Computed values

Within PBEsol, D0c Pt₃Al is found to have an electronic density of states near the Fermi level (within about 0.4 eV) of 0.514 states/eV per atom. Mg₂TaO₃ (space group P3̄m1, trigonal) was studied in PBEsol, where its volume per atom equals 10 Å3/atom. Within r2SCAN+D3(BJ), Ca₂CuZn (space group R3m, rhombohedral) is found to have a compression modulus of 31 GPa. Within TPSSh, cubic perovskite strontium metasilicate (at 10 gigapascals) is found to have a computed minimum direct energy gap of 5.508 eV. TaRu5Si4 (space group P4/mmm) was studied in HSEsol (remark: without LO-TO splitting), where its highest phonon wavenumber at q = 0 (without LO–TO splitting) equals 478 cm^-1. iridium monoboride (space group Cmcm, orthorhombic) was studied in LDA, where its volume per atom equals 11 Å3/atom. BaPt₅ (space group P6/mmm, hexagonal) was studied in HSE12s, where its electronic density of states near the Fermi level (within about 0.4 eV) equals 0.535 states/eV per atom. Within HSE06, BaMg₂Ag₄ (space group I4/mmm, tetragonal) is found to have a computed E_g of 0.0 eV. NbNiGe (space group P4/nmm) was studied in optB86b-vdW, where its formation energy equals -0.5 eV/atom. Within PBEsol, Ca₂RhAuN (space group P4/mmm, tetragonal) is found to have a volume per atom of 18 Å3/atom. SrTiSi₂O₇ (space group Cmcm, orthorhombic) (uniaxial strain ∥ [001]: +0.75%) was studied in HISS, where its computed minimum direct energy gap equals 6.935 eV, its strain energy equals 0.595 meV per atom and its applied uniaxial stress (σ > 0 for tension) equals 2.065 GPa. Within r²SCAN, Ti₄AuC₂Sb (space group P6̄m2, hexagonal) is found to have a formation energy of -0.8 eV/atom. GdScO3 (space group Pnma) (-1% uniaxial strain along [001]) was studied in r²SCAN (remark: without LO-TO splitting), where its highest phonon wavenumber at q = 0 (without LO–TO splitting) equals 667 cm^-1. In experiments on unstrained GdScO3 (Pnma), the highest zone-centre phonon is 669 cm⁻¹ (single crystal, polarized Raman scattering at room temperature). TiNb₂WN₄ (space group P3m1, trigonal) was studied in HSE06, where its frequency of the lowest Γ-point optical mode (negative values denote imaginary frequencies) equals 117.8 cm^-1. Within r²SCAN, WMo₃Se₄Te₄ (space group P3m1, trigonal) (remark: doubtful: it includes the strain energy of another functional's geometry) is found to have a formation energy of -0.5 eV/atom. Within AM05, TiAg3 (space group P63/mmc) is found to have a formation energy of 0.1 eV/atom.